{"formula": "LaZn2AlGe", "sg": "Imm2", "xc": "PBEsol", "lowest optical phonon at the zone centre (negative if imaginary) [cm⁻¹]": 60.75, "electron-phonon coupling constant λ": 0.295, "electrons' mean free path at 300 K [nm]": 8.554}
{"formula": "GaAsO4", "sg": "I-4", "xc": "TASK", "mean electron mass [m_e]": 0.62}
{"formula": "CoPt2Si6", "sg": "P-3m1", "xc": "r2SCAN", "phonon-limited resistivity at 300 K [μΩ cm]": 13.7}
{"formula": "Bi2O3", "sg": "R-3c", "xc": "r2SCAN", "remark": "without LO-TO splitting", "top optical phonon [cm-1]": 534}
{"formula": "CsK2Rb2F5", "sg": "C2/m", "case": "-3% uniaxial strain parallel to [001]", "xc": "revPBE0", "calculated smallest direct gap [eV]": 8.819}
{"formula": "Mg3PI3", "sg": "Pm", "xc": "vdW-DF2", "lowest optical phonon at the zone centre (negative if imaginary) [cm⁻¹]": 34.38}
{"formula": "SbAsN6", "sg": "R3", "case": "+1.5% uniaxial strain parallel to [11-20]", "xc": "r2SCAN", "energy relative to the unstrained cell [meV/atom]": 0.662, "uniaxial stress, positive in tension [GPa]": 1.230}
{"formula": "MgZn5CdO7", "sg": "Cm", "xc": "MACE-MPA-0 (machine-learned potential)", "energy of formation [eV/atom]": -1.67}
{"formula": "brookite TiO2", "case": "[100]–[001] shear strain: +2.25%", "xc": "PBEsol", "calculated smallest direct gap [eV]": 2.346, "experimental value": "unstrained TiO2 (brookite, Pbca): band gap = 3.0 eV"}
{"formula": "CdZn3Hg2S5Se", "sg": "Cm", "xc": "r2SCAN", "calculated band gap [eV]": 0.84}
{"formula": "alpha-GeSe", "case": "-1% uniaxial strain parallel to [010]", "xc": "sX-LDA", "calculated band gap [eV]": 1.07, "experimental value": "unstrained GeSe (Pnma): band gap = 1.08 eV (indirect)"}
{"formula": "Ba2CuIn", "sg": "Fm-3m", "xc": "HSE06", "density of states within about 0.2 eV of the Fermi level [states/eV per atom]": 0.758, "mean Fermi velocity [10⁵ m/s]": 3.963, "shear modulus (Hill average) [GPa]": 8.95, "Young's modulus (Hill average) [GPa]": 23.65, "elastic constant C11 [GPa]": 27.47, "elastic constant C12 [GPa]": 19.40}
{"formula": "Ba2PtH4", "sg": "I4/mmm", "xc": "PBEsol", "mean electron mass [m_e]": 0.50}
{"formula": "La6Sn3O2", "sg": "I4/mmm", "xc": "TM", "volume [Å³/atom]": 28.5}
{"formula": "GaAl2BP4", "sg": "Pmm2", "case": "at 3 GPa", "xc": "PBEsol+D3(BJ)", "calculated band gap [eV]": 0.64}
{"formula": "NiB", "sg": "P6_3/mmc", "xc": "optB88-vdW", "density of states within about 0.2 eV of the Fermi level [states/eV per atom]": 0.565, "mean Fermi velocity [10⁵ m/s]": 3.808}
{"formula": "SrCa4CdSe6", "sg": "C2/m", "xc": "PBEsol", "mean electronic relative permittivity": 6.380, "long-wavelength refractive index (mean over directions)": 2.526}
{"formula": "Cd6Se3Te2S", "sg": "P31m", "xc": "LDA", "bulk modulus [GPa]": 53}
{"formula": "AgAl", "sg": "Cmme", "xc": "rVV10", "volume [Å³/atom]": 17.2, "experimental value": "AgAl (R-3m): volume = 17.18 Å³/atom (diffraction)"}
{"formula": "MgAuZn2", "sg": "I4/mmm", "xc": "PBEsol", "elastic constant C13 [GPa]": 79.65, "elastic constant C33 [GPa]": 118.7, "elastic constant C44 [GPa]": 50.11, "Drude plasma energy (mean over directions) [eV]": 6.787, "Drude plasma energy (in the basal plane) [eV]": 7.353, "Drude plasma energy (along c) [eV]": 5.485}
{"formula": "HfAu4", "sg": "I4/m", "case": "uniaxial strain ∥ [001]: +1%, transverse dimensions constant", "xc": "PET-OMat-S (machine-learned potential)", "energy relative to the unstrained cell [meV/atom]": 1.012, "uniaxial stress, positive in tension [GPa]": 1.762}
{"formula": "NaCu2VSe4", "sg": "P-42m", "case": "with the lattice vectors of AgCu2VSe4", "xc": "HSE06", "remark": "without LO-TO splitting", "top optical phonon [cm-1]": 371}
{"formula": "BeZnSnPbAs4", "sg": "I-4", "xc": "PBEsol", "volume [Å³/atom]": 24.0}
{"formula": "PbCd4Se5", "sg": "Imm2", "case": "[100]–[010] shear strain: +5.4%", "xc": "HSE06", "mean distance to the nearest neighbour [Å]": 2.686, "shortest distance from Cd to its first shell of neighbours [Å]": 2.651, "longest distance from Cd to its first shell of neighbours [Å]": 2.715}